We ran DFT (PBEsol) on substitutional indium on the magnesium site (In$_\text{Mg}$) (site 1 of 2) in Mg$_2$PbMnO$_6$ (space group R3, #146) (1 of 8 replaced) and found that its largest local spin magnetic moment μ$_{spin}$ is 2.426 μB. When BaCu$_2$Al$_3$ (space group Cmcm, #63) is calculated with r2SCAN meta-GGA, the N(E) within ~0.4 eV of E$_F$ is 0.263 states/eV per atom. We ran SOGGA on a (100) slab of CaRh$_2$GaSi (space group P4/nmm, #129) (8.2-Å-thick slab) and found that its vacuum work function is 3.92 eV. We ran MS-PBEl on substitutional lutetium on the calcium site (Lu$_\text{Ca}$) in PbFCl-type calcium hydride chloride (1 of 8 replaced) and found that its net spin magnetic moment per cell is 1 μB and its largest local spin magnetic moment μ$_{spin}$ is 0.345 μB. We ran r2SCAN meta-GGA on substitutional silver on the zinc site (Ag$_\text{Zn}$) (6-fold site) in Ca$_3$PtZn$_8$ (space group R-3m, #166) (1 of 32 replaced) and found that its a is 5.384 Å, its c is 25.93 Å, its average distance from the impurity site to the 6 nearest atoms is 2.671 Å and its change in average atomic volume is 0.503 %. We ran r2SCAN meta-GGA on substitutional bismuth on the gallium site (Bi$_\text{Ga}$) (3-fold site) in iron trigallide (space group P4$_2$/mnm, #136) (1 of 24 replaced) and found that its a is 6.228 Å, its c is 6.535 Å, its average distance from the impurity site to the 3 nearest atoms is 2.625 Å and its change in average atomic volume is 2.004 %. We ran HSE06 hybrid DFT on a (010) slab of Zr$_8$N$_2$O (space group C2/m, #12) (11.5-Å-thick slab) and found that its vacuum work function is 2.92 eV. When ZrMnZnCu3 (space group R3m) is calculated with HSE06 hybrid DFT (remark: doubtful: it includes the strain energy of another functional's geometry), the ΔE$_f$ is -0.12 eV atom⁻¹. When Y2PtAl (space group P4/mmm) is calculated with HSE06 hybrid DFT (remark: doubtful: it includes the strain energy of another functional's geometry), the ΔE$_f$ is -0.92 eV atom⁻¹. When Zr$_3$MoRh$_2$ (space group P4/mmm, #123) is calculated with HISS, the N(E) within ~0.4 eV of E$_F$ is 0.446 states/eV per atom. We ran TM on a neutral S interstitial in Y2SiS (space group I41/amd) (32-atom cell, from the pure elements) (remark: doubtful: it includes the strain energy of another functional's geometry) and found that its E$_{form}$ is 0.05 eV. We ran r2SCAN meta-GGA on triclinic copper(II) tungstate (remark: not the ground state) and found that its largest local spin magnetic moment μ$_{spin}$ is 0.705 μB. In experiments on CuWO4 (P-1), the ordered moment is 0.67 μB (triclinic cuproscheelite, for Cu). We ran MN15-L on substitutional gold on the cobalt site (Au$_\text{Co}$) (16-fold site) in ZrCo$_5$ (space group F-43m, #216) (1 of 20 replaced) and found that its N(E) within ~0.4 eV of E$_F$ is 1.084 states/eV per atom, its spin polarization around the Fermi energy is -63.12 %, its net spin magnetic moment per cell is 29.67 μB and its largest local spin magnetic moment μ$_{spin}$ is 2.141 μB. We ran DFT (PBEsol) on substitutional antimony on the silicon site (Sb$_\text{Si}$) in K2NiF4-type C2S (space group I4/mmm, #139) (1 of 5 replaced) and found that its computed widest DOS gap near the Fermi level E$_F$ is 2.743 eV and its computed HOMO-LUMO gap is 0.000 eV. When a neutral As vacancy (site 3 of 6) in In6GaNAs6 (space group Cm) (42-atom cell) is calculated with r2SCAN meta-GGA, the mean radial displacement of the defect's first coordination shell (positive outward) is -0.243 Å and the maximum host-atom displacement is 0.462 Å. We ran HSE06 hybrid DFT on a (010) slab of calcium zirconium oxide (space group Cmcm, #63) (10.3-Å-thick slab) and found that its CBM depth below vacuum is 1.15 eV. When Ni3PdPt4Sn4 (space group Cm) is calculated with DFT-LDA (remark: doubtful: it includes the strain energy of another functional's geometry), the PdPtSn–NiPtSn mixing energy (P21/m endmembers as reference) is 46.83 meV atom⁻¹. When substitutional germanium on the aluminum site (Ge$_\text{Al}$) in YAlN$_2$ (space group P-4m2, #115) (1 of 8 replaced) is calculated with r2SCAN meta-GGA, the a is 3.400 Å, the c is 4.871 Å, the average distance from the impurity site to the 4 nearest atoms is 1.934 Å and the change in average atomic volume is 0.527 %. When substitutional indium on the scandium site (In$_\text{Sc}$) (5-fold site) in Sc$_5$Te$_3$ (space group P-31m, #162) (1 of 30 replaced) is calculated with HSE06 hybrid DFT, the substitution energy is 1.03 eV. We ran r2SCAN meta-GGA on Mg3Y3IrZn2 (space group P-62m) and found that its N(E) within ~0.2 eV of E$_F$ is 1.047 states/eV per atom. We ran DFT (PBEsol) on HfTi$_2$C$_2$N (space group I4mm, #107) and found that its incompressibility is 264 GPa. We ran r2SCAN meta-GGA on substitutional selenium on the sulfur site (Se$_\text{S}$) (2-fold site) in KAsS$_3$ (space group P1, #1) (1 of 18 replaced) and found that its substitution energy is 0.12 eV. We ran PET-OMat-S (machine-learned potential) on the (10-10) surface of Ni2Cu7 (space group P-31m) (15.0 Å film) and found that its E$_{surf}$ is 1.93 J m-2. When Sr4Se3Te (space group Pmmm) is calculated with MACE-MPA-0 (machine-learned potential), the ΔE$_f$ is -1.98 eV atom⁻¹.